Compound, Symmetry, System, Theory, Remark, Result, lab value
cubic Mn2OsSi, "F-43m, #216", -, PET-OMat-S (machine-learned potential), not the ground state, ΔEf -0.3 eV atom⁻¹, -
CuAl2-type Ta2Ni, I4/mcm, +1.5% biaxial strain in the (001) plane, PET-MAD-S 1.6 (machine-learned potential), -, mean atomic volume 16 Å³/atom, unstrained Ta2Ni (I4/mcm): volume = 15.55 Å³/atom (diffraction)
trigonal indium(I) selenide (In2Se), "P-3m1, #164", "biaxially strained by -1.5% in the (11-20) plane, cell otherwise fixed", HSEsol, -, "near-Fermi-level density of states (DOS, window half-width ≈ 0.2 eV) 0.280 states/eV per atom; average Fermi velocity 9.338 10⁵ m/s", -
tetragonal Ir2MnGa, "P4/mmm, #123", -, r2SCAN+SOC, -, net spin moment 1.1 μB per atom, -
2H-zinc sulfide, -, "+2.4% [11-20] uniaxial strain, lateral dimensions fixed", HSE06+BSE, -, real part of the complex refractive index at 589 nm with excitonic effects 2.617, unstrained ZnS (phase not stated): refractive index = 2.356 (298 K)
In4NP3, Cm, -, r²SCAN, -, P-site bond length averaged over the 4 nearest neighbours 2.537 Å, -
monoclinic K4HClBr2, "P2/m, #10", "biaxially strained by +2.25% in the (001) plane, cell otherwise fixed", r²SCAN, -, lowest zone-center optical phonon frequency (negative if imaginary) 45.72 1/cm; ⟨ε∞⟩ 2.391; static refractive index n(0) averaged over directions 1.546, -
BeCN2, I-4m2, -, M06-SX, -, computed bandgap energy 5.6 eV, -